Q: What does r2SCAN+rVV10 give for CaMn(BO3)2 (space group R-3)?
A: The shear modulus G is 72 GPa and the E is 184 GPa.

Q: What does r²SCAN give for the (201) face of Pt14CuGe (space group P-1)?
A: The surface formation energy is 1.57 J/m².

Q: What does r²SCAN give for Mg9PdSi10P20 (space group P1)?
A: The E_f is -0.49 eV/atom.

Task: estimate the r2SCAN+rVV10 result for the (0001) face of K2TaSe2 (space group P6_3/mmc).
Answer: surface formation energy 0.38 J/m²

Q: What does r²SCAN give for Zr7C4O2N2 (space group P-3m1)?
A: The crystallographic density Dx is 6.27 g/cc, the decomposition energy ΔEd (compound minus competing phases) is 89 meV per atom, the atomization energy per atom is 7.46 eV/atom and the D(EF) is 0.21 per eV per atom.

Task: estimate the HSE06 result for TaRuSb (space group F-43m).
Answer: E_f -0.61 eV/atom

Q: What does r2SCAN+rVV10 give for BiOCl (space group R-3m)?
A: The E_f is -1.34 eV/atom.
When BiOCl (P4/nmm) is measured, the formation enthalpy is -87.3 kcal/mol (298 K).

Task: estimate the r²SCAN result for Nb2O5 (space group P2_12_12).
Answer: volume 12.4 Å^3/atom
In the lab, Nb2O5 (C2/c) shows a volume of 11.91 Å³/atom (diffraction).

Task: estimate the r²SCAN result for Cs2SrP2O6 (space group R-3m).
Answer: shear modulus G 32 GPa and E 82 GPa

Task: estimate the r²SCAN result for Pd2Sc2Se3 (space group R-3m).
Answer: shear modulus G 30 GPa and E 82 GPa

Q: What does r²SCAN give for Ti2Mo3N6 (space group P6_3/mcm) (remark: the magnetic order is undecided)?
A: The net spin moment is 0.06 μ_B/atom.

Task: estimate the r²SCAN result for the (001) face of Rh3PtGe4 (space group Pm).
Answer: surface formation energy 1.70 J/m²

Task: estimate the r2SCAN+rVV10 result for SnOF2 (space group Pnma).
Answer: E_f -2.33 eV/atom

Q: What does r²SCAN give for the (110) face of Lu3AlO6 (space group Cmc2_1)?
A: The surface formation energy is 1.17 J/m².

Task: estimate the r2SCAN+rVV10 result for Mg4In4SiTe12 (space group C2).
Answer: E_f -0.57 eV/atom

Task: estimate the r2SCAN+rVV10 result for GdO (space group P3m1) (remark: the magnetic order is undecided).
Answer: net spin moment 1.38 μ_B/atom

Task: estimate the HSE06 result for HgCdSi2As4 (space group P222_1).
Answer: calculated minimum direct band gap 0.94 eV

Task: estimate the r²SCAN result for LuScO3 (space group Pnma).
Answer: net spin moment 0.00 μ_B/atom

Q: What does r²SCAN give for Mg2V4B9 (space group R-3m)?
A: The average surface energy of the equilibrium crystal shape is 1.20 J/m², the largest {hkl} Wulff area fraction is 64 %, the particle flatness (Wulff model) is 4.17, the degree of elongation of the equilibrium particle shape is 1, the particle sphericity from the Wulff construction is 0.67 and the 5 nm particle formation energy is -0.495 eV/atom.

Task: estimate the the study of adsorption in HSE06 (starting from r2SCAN's structures) result for the (101) face of CuZn4AlS6 (space group C222).
Answer: adsorption energy E_ads of CO calculated with the HSE06 hybrid functional -0.55 eV

Task: estimate the r2SCAN+rVV10 result for MgZnTe2 (space group P-4m2).
Answer: bulk modulus B0 45 GPa

Task: estimate the r²SCAN result for the (011) face of Bi12RhTa2TcO28 (space group P1) (remark: may be polar).
Answer: surface formation energy 0.65 J/m²

Q: What does r²SCAN give for FeB (space group P-6m2) (remark: the magnetic order is undecided)?
A: The largest local moment is 0.16 μB, the μ0M is 0.00 T, the Fermi-level spin polarization magnitude is 0.00 % and the energy by which FM order is favored over the best competing order is -1 meV per magnetic atom.
When FeB (Pnma) is measured, the ordered moment is 1.1 μB (for Fe, 4 K, magnetisation) and the saturation moment per atom is 0.549 μB (powder, magnetometry).

Q: What does r²SCAN give for CaY2Cu2 (space group P4/mbm)?
A: The volume is 24.3 Å^3/atom.

Q: What does r²SCAN give for AlCrF6 (space group R-3)?
A: The crystallographic density Dx is 3.58 g/cc, the decomposition energy ΔEd (compound minus competing phases) is 8 meV per atom and the atomization energy per atom is 5.02 eV/atom.

Q: What does r²SCAN give for TiTcSi (space group Pnma)?
A: The net spin moment is 0.00 μ_B/atom.

Q: What does r²SCAN give for Au2Ir3Te9 (space group Cmcm)?
A: The shear modulus G is 26 GPa and the E is 71 GPa.

Q: What does r²SCAN give for Ba4Nb6O13 (space group I4mm)?
A: The volume is 14.2 Å^3/atom.

Q: What does r2SCAN+rVV10 give for vacancy-ordered double perovskite K2TiCl6 (space group Fm-3m)?
A: The E_f is -2.15 eV/atom.
In experiments on K2TiCl6 (Fm-3m), the formation enthalpy is -1747 kJ/mol.

Task: estimate the r²SCAN result for Sc3V11C12 (space group P-1).
Answer: bulk modulus B0 202 GPa

Task: estimate the r2SCAN+rVV10 result for (H3O)HgF3 (space group R3c).
Answer: crystallographic density Dx 6.02 g/cc, decomposition energy ΔEd (compound minus competing phases) 24 meV per atom and atomization energy per atom 3.11 eV/atom

Task: estimate the r²SCAN result for chalcopyrite ZnSnN2 (space group I-42d).
Answer: net spin moment 0.00 μ_B/atom